First-principles data

| Crystal | Case | Functional | Atomic volume [Å³/atom] | experiment |
|---|---|---|---|---|
| vacancy-ordered double perovskite cesium hexachlorostannate(IV) | (001)-plane biaxial strain: -2% | PET-OMAD-S+D3(BJ) (machine-learned potential) | 27.6 | unstrained Cs2SnCl6 (Fm-3m): volume 30.97 Å³/atom (diffraction) |